DFT results

HSE06+D3(BJ) predicts that SiTeS4 [P2/m] has a calculated minimum direct band gap of 0.793 eV and a reciprocal of the direction-averaged inverse hole effective mass of 0.294 m_e. PET-OMAD-S (machine-learned potential) gives In2O3 [C2/m] (-1.5% uniaxial strain along [100]) a frequency of the lowest Γ-point optical mode (negative values denote imaginary frequencies) of 60.29 cm-1. r2SCAN-L predicts that CoBiS [Pmn2_1] has an electronic density of states near the Fermi level (within about 0.2 eV) of 0.351 states/eV per atom. DFT-PBEsol predicts that ScZrRh2 [Fm-3m] has an electronic density of states near the Fermi level (within about 0.2 eV) of 0.779 states/eV per atom, an average Fermi velocity of 4.257 10⁵ m/s, an intraband plasma frequency ω_p (isotropic average) of 5.530 eV and a directionally averaged resistivity–mean free path product of 8.434 10⁻¹⁶ Ω m². hybrid DFT (HSE06) gives ordered YSb0.2As0.8 [Immm] a V/N of 26 A^3/atom. DFT (LDA) predicts that SrGa3Al4 [P4/mmm] has an electronic density of states near the Fermi level (within about 0.2 eV) of 0.237 states/eV per atom. DFT (r2SCAN) gives Na5LiO6 [R32] an E_f of -1.1 eV atom⁻¹. rVV10 predicts that Zr3S2Te4 [P3m1] (remark: without LO-TO splitting) has a highest Γ-point phonon frequency of 270 cm-1. DFT (r2SCAN) gives CsLiMgS2 [C2/m] an E_f of -1.6 eV atom⁻¹. PET-OMat-S (machine-learned potential) gives Rh3Zn2Sb [P-3m1] a frequency of the lowest Γ-point optical mode (negative values denote imaginary frequencies) of 103.1 cm-1. Stillinger-Weber (force field) gives Cd5Hg2S6Se [Imm2] (-2% [100] uniaxial strain) a V/N of 25 A^3/atom. DFT (r2SCAN) gives rhombohedral lanthanum aluminate a V/N of 11 A^3/atom. In experiments on LaAlO3 (R-3c), the volume is 10.85 Å³/atom (diffraction).